Computed values

| Formula | Space group | Case | Functional | Remark | Result | observed |
|---|---|---|---|---|---|---|
| CsCl-type CoSi | Pm-3m | - | DFT-r2SCAN | - | DOS near EF (about ±0.4 eV) 0.493 states/eV per atom; spin polarisation of the electronic states near the Fermi level -63.47 %; highest spin magnetic moment among all atomic sites 0.963 μB | - |
| LaYMn4Si4 | P4/mmm | Zn_Mn defect, 1 of 12 replaced | DFT-r2SCAN | doubtful: the cells may be in different spin or electronic states, so their differences needn't come from the stated change | a 4.111 Å; lattice parameter c 10.55 Å; average of the 4 shortest interatomic distances from the doping site 2.526 Å; relative change in volume per atom 7.273 % | - |
| YInV2O8 | I-4m2 | (100) surface, 3.5 Å film | PET-MAD-S 1.6 (machine-learned potential) | - | surface energy 0.72 J/m² | - |
| Ga3AlAs4 | P3m1 | neutral As-on-Ga antisite (site 2 of 6), 48-atom cell | DFT-r2SCAN | - | theoretical largest gap near EF 0.247 eV; theoretical electronic gap between occupied and empty levels 0.247 eV | Ga0.75Al0.25As (alloy, F-43m): band gap 1.81 eV (film, 300 K, direct, reflectivity) |
| Ti3Ta2C4 | C2/m | Mo_Ta defect, 1 of 6 replaced | DFT-r2SCAN | - | a 10.19 Å; cell length b 3.098 Å; lattice parameter c 7.515 Å; average of the 4 shortest interatomic distances from the doping site 2.134 Å; relative change in volume per atom -0.751 % | - |
| KAl2NbO6 | C2/c | (001) facet, 5.7-Å-thick slab | DFT-PBEsol | - | mean nearest-neighbour distance 1.876 Å; vertical distance between the film's topmost and bottommost nuclei 4.131 Å; minimum distance between any two atoms 1.754 Å | - |
| Zr2Sn3S5Se5 | P3m1 | As_Se defect (site 5 of 5), 1 of 15 replaced | PET-OMat-S+D3(BJ) (machine-learned potential) | - | substitution energy E_sub 2.14 eV | - |
| Mg4CuIn | C2/c | (100) facet, 7.6-Å-thick slab | DFT-r2SCAN | - | DOS near EF (about ±0.2 eV) 0.507 states/eV per atom | - |
| MgCo3Al2 | - | film, in (110) orientation,, thickness of about 8 Å, with substitution of the outermost Al by Ga | DFT-PBEsol | - | work function φ 4.49 eV | - |
| Y6N5F | - | film, in (010) orientation,, ~10 Å thick ({110} of the parent cubic lattice) | DFT-r2SCAN | - | work function φ 2.94 eV | - |
| Rb2ZrCl2I4 | C2/m | (001) facet, 6.4-Å-thick slab | sX-LDA | - | theoretical band-gap energy 2.60 eV | - |
| KMnVF6 | P312 | (11-20) facet, 8.2-Å-thick slab | DFT-PBEsol | - | IP 4.37 eV | - |
| Ti2Pd3Ag | P4/mmm | (101) facet, 11.0-Å-thick slab | DFT-PBEsol | - | mean nearest-neighbour distance 2.612 Å; vertical distance between the film's topmost and bottommost nuclei 9.937 Å; minimum distance between any two atoms 2.483 Å | - |
| SnGe | P63mc | (10-10) facet, slab thickness 7.5 Å, H-passivated | DFT-r2SCAN | - | centre-to-centre vertical distance between the film's highest and lowest atoms other than hydrogen 4.906 Å; smallest separation between two non-hydrogen atoms 2.632 Å | - |
| RhNiCuGa | F-43m | - | MACE-MPA-0 (machine-learned potential) | without LO-TO splitting | maximum zone-center phonon frequency (no LO-TO splitting) 213 cm⁻¹ | - |
| Ru2Ir2Co | R3m | (11-20) facet, 5.3-Å-thick slab | PBEsol+DMFT | - | long-time d-shell moment in the paramagnet (maximum over sites) 1.015 μB; maximum equal-time d-shell moment 1.714 μB; quasiparticle mass renormalization 1.842 | - |
| ZrPdAg | P63/mmc | (11-20) facet, 7.1-Å-thick slab | DFT-PBEsol | doubtful | DOS near EF (about ±0.2 eV) 0.910 states/eV per atom | - |
| Ba2GeO4 | I4/mmm | - | DFT-HSE06 | - | a 3.982 Å; lattice parameter c 13.04 Å; calculated density 6.609 g/cm3; mean nearest-neighbour distance 2.145 Å; minimum distance between any two atoms 1.861 Å | Ba2GeO4 (orthorhombic, Pnma): density 5.71 g/cm³ |
| HfTi4MoN6 | C2/m | (100) surface, 4.5 Å film | r2SCAN+D3(BJ)-ATM | - | work function φ 3.50 eV | - |
| Ti2Ag | I4/mmm | Si_Ti defect, 1 of 18 replaced | DFT-r2SCAN | - | substitution energy E_sub -0.66 eV | - |
| Ga4AlPSb4 | R3m | (11-20) facet, 4.2-Å-thick slab | DFT (LDA) | - | EA 3.97 eV | - |
| CsNa2Bi | P-3m1 | (0001) facet, 11.4-Å-thick slab | r2SCAN+SOC | doubtful: it includes the strain energy of another functional's geometry | surface energy 0.05 J/m² | - |
| CsF2 | I4/mmm | (001) facet, 17.8-Å-thick slab | DFT (LDA) | - | work function φ 7.29 eV | - |
| Y6MoSb2 | P-62m | - | PET-MAD-S 1.6 (machine-learned potential) | - | cell volume per atom 28.1 A^3/atom | - |
| Ba2SrZn | - | film, in (110) orientation,, thickness of about 8 Å, with substitution of the outermost Ba by La | DFT-PBEsol | - | mean nearest-neighbour distance 3.227 Å; separation of the outermost nuclei along the surface normal 5.663 Å; substituent–host nearest-neighbor distance in the film 3.053 Å | - |
| MgTi4N5 | Immm | - | DFT-PBEsol | without LO-TO splitting | maximum zone-center phonon frequency (no LO-TO splitting) 618 cm⁻¹ | - |
| cubic antiperovskite Na3TeH | - | Bi_Te defect, 1 of 8 replaced | DFT-r2SCAN | - | total magnetic moment per cell 1 μB; highest spin magnetic moment among all atomic sites 0.496 μB | - |
| SrPdP | I41md | - | DFT (LDA) | doubtful: it includes the strain energy of another functional's geometry | formation energy from the elements -1.09 eV atom⁻¹ | - |
| GdZnPO | R-3m | (11-20) facet, 7.8-Å-thick slab | DFT-PBEsol | - | surface energy 1.03 J/m² | - |
| ZrFe6Ge6 | P6/mmm | - | DFT (LDA) | not the ground state | DOS near EF (about ±0.4 eV) 1.015 states/eV per atom; spin polarisation of the electronic states near the Fermi level -42.75 %; highest spin magnetic moment among all atomic sites 1.221 μB | ordered moment 1.96 μB (for Fe, 2 K, powder neutron diffraction) |
| Ge5Si | P21/m | - | PET-MAD-S 1.6 (machine-learned potential) | - | θD from elastic constants 337.2 K | - |
| LaPd4In2 | - | film, in (101) orientation,, ~9 Å thick, indexed on the ordered crystal's axes, outermost In replaced by Ga | DFT-HSE06 | - | theoretical band-gap energy 0.00 eV | - |